Simulation summary

Compound	Space group	Theory	Remark	Result	expt.
cubic EuTiO3	-	LAK	-	lattice parameter a 3.930 Å	a = 3.905 Å (cubic perovskite, 300 K, synchrotron powder x-ray diffraction)
Ba2BiInS5	Cmc21	revTPSS	-	lattice parameter a 4.191 Å; lattice constant b 18.386 Å; lattice parameter c 12.798 Å	a = 4.253, b = 18.252, c = 12.685 Å (293 K, diffraction, on the paper's own axes)
CsErZnTe3	Cmcm	DFT (PBE)	-	lattice parameter a 4.413 Å; lattice constant b 17.341 Å; lattice parameter c 11.665 Å	a = 4.36, b = 16.706, c = 11.534 Å (153 K, diffraction, on the paper's own axes)
Ba2B6O9(OH)4	P21	LAK	-	lattice parameter a 6.863 Å; lattice constant b 8.755 Å; lattice parameter c 8.531 Å; ∠(a, c) 100.49 deg	-
Er3Al5O12 garnet	-	optB88-vdW	-	lattice parameter a 12.008 Å	a = 11.971 Å (102 K, diffraction)
hexagonal Fe2BP3O12	P63/m, hexagonal	AM05	-	lattice parameter a 8.104 Å; lattice parameter c 7.466 Å	a = 8.035, c = 7.416 Å (hexagonal, single crystal)
cubic perovskite KNbO3	-	DFT (PBEsol)	-	lattice parameter a 3.987 Å	a = 4.02 Å (perovskite, cubic perovskite cell)
orthorhombic BaV2O5(SeO3)	Pnma, orthorhombic	vdW-DF2	-	lattice parameter a 14.244 Å; lattice constant b 5.512 Å; lattice parameter c 9.293 Å	a = 13.929, b = 5.379, c = 8.985 Å (296 K, diffraction, on the paper's own axes)
CsAg5Te3	P42/mnm	vdW-DF3-opt2	-	lattice parameter a 14.594 Å; lattice parameter c 4.548 Å	a = 14.672, c = 4.601 Å (diffraction)
Tl-2212 (Tl2Ba2CaCu2O8)	-	vdW-DF-cx	-	lattice parameter a 3.832 Å; lattice parameter c 29.729 Å	a = 3.855, b = 3.855, c = 29.318 Å
blue bronze K3Mo10O30	-	B3LYP	-	lattice parameter a 19.146 Å; lattice constant b 7.546 Å; lattice parameter c 10.347 Å; ∠(a, c) 120.39 deg	-
rhombohedral Bi2MnTe4	R-3m, rhombohedral	PBE+D3	D3 may have made this false	lattice parameter a 4.277 Å; lattice parameter c 40.335 Å	a = 4.309, c = 40.679 Å (10 K, neutron powder diffraction)